Calculated properties

CaLaCoGa (F-43m); HSE06 (remark: not the ground state); elastic tensor component C44 37.21 GPa; maximum site-projected spin moment 2.007 μ_B; ν (Hill average) 0.241; speed of sound (longitudinal, polycrystalline) 4.141 km/s; polycrystalline transverse sound velocity 2.418 km/s; θD^el 271.9 K
TiCu3 (Fm-3m), on the lattice of VCu3; GGA-PBEsol; frequency of the lowest Γ-point optical mode (negative values denote imaginary frequencies) 179.3 cm-1
cubic boron arsenide; r²SCAN (remark: without LO-TO splitting); highest optical phonon frequency at Γ 697 cm-1; vs experiment: highest zone-centre phonon 697.7 cm⁻¹ (zinc blende, single crystal, Raman spectroscopy)
NaCu3TiS4 (P-43m); PET-OMat-S (machine-learned potential); shear modulus (VRH average) 18.22 GPa; Young's modulus (Voigt–Reuss–Hill average) 49.19 GPa; elastic tensor component C11 90.57 GPa; elastic tensor component C12 36.48 GPa; elastic tensor component C44 13.92 GPa; ν (Hill average) 0.350
NbTiB₄ (#191); LDA; volume per atom 9 Å³/atom
gray selenium, -0.75% uniaxial strain along [1-100]; optB88-vdW (remark: doubtful: it relaxed to a cell whose proportions differ from the given one's by over 8%); volume per atom 27 Å³/atom; vs experiment: unstrained Se (P3121): volume 27.26 Å³/atom (diffraction)
ScLaPt2Al2 (P-3m1); HISS; calculated bandgap energy 0.0 eV
KInCl₃ (#146); GGA-PBEsol; electron effective mass 0.54 m_e
Ta₂Nb₂CN (#156), -1% biaxial strain in the (0001) plane; PET-MAD-S 1.6 (machine-learned potential); frequency of the lowest Γ-point optical mode (negative values denote imaginary frequencies) 48.82 cm-1
Ga3TeSe2 (Cm), +1% biaxial strain in the (001) plane; rVV10; volume per atom 28 Å³/atom
CuAlSnTe₄ (#82); GGA-PBEsol (remark: without LO-TO splitting); highest optical phonon frequency at Γ 301 cm-1
TiVC (#122); PET-MAD-S 1.6 (machine-learned potential); shear modulus (VRH average) 98.40 GPa; Young's modulus (Voigt–Reuss–Hill average) 255.2 GPa; elastic tensor component C11 401.0 GPa; elastic tensor component C12 76.15 GPa; elastic tensor component C13 136.7 GPa; elastic tensor component C33 384.9 GPa
CsNaMg₂Sb₂ (#164); sX-LDA; calculated bandgap energy 1.1 eV
MgWS4 (P2/c); r²SCAN; volume per atom 21 Å³/atom
BaMgS₂O₈ (#148), +1.2% biaxial strain in the (10-10) plane; GGA-PBEsol; frequency of the lowest Γ-point optical mode (negative values denote imaginary frequencies) 83.68 cm-1; ⟨ε∞⟩ 2.782; directionally averaged long-wavelength refractive index 1.668
PbCdSn₂Se₄ (#12), +3% biaxial strain in the (010) plane, other dimensions held; GGA-PBEsol (remark: without LO-TO splitting); highest optical phonon frequency at Γ 142 cm-1
Hf₁₀PbSi (#12); BEEF-vdW (remark: doubtful: it includes the strain energy of another functional's geometry); formation enthalpy 0.0 eV/atom
Al3GaGeO8 (Cm); r²SCAN; average distance from Ga to its 4 nearest neighbors 1.943 Å; average distance from Al to its 4 nearest neighbors 1.809 Å
Fe3Al (Fm-3m); MACE-MPA-0 (machine-learned potential); volume per atom 12 Å³/atom
Ti3Mo5 (Cmmm); EAM (force field); shear modulus (VRH average) 93.35 GPa; Young's modulus (Voigt–Reuss–Hill average) 241.2 GPa; ν (Hill average) 0.292; speed of sound (longitudinal, polycrystalline) 6.303 km/s; polycrystalline transverse sound velocity 3.418 km/s; θD^el 448.8 K
MgYZn₂Pb (#119); AM05 (remark: without LO-TO splitting); highest optical phonon frequency at Γ 292 cm-1
ZnSnBi₂ (#160); LDA; frequency of the lowest Γ-point optical mode (negative values denote imaginary frequencies) 25.71 cm-1
bismuth sulfobromide (BiSBr) (#11); DD-r2SCANH+SOC; calculated bandgap energy 2.0 eV; vs experiment: BiSBr (Pnma): optical gap 1.96 eV (optical absorption)
Hg₃ZnSe₄ (#38), at 2 GPa; HSE06; calculated bandgap energy 0.4 eV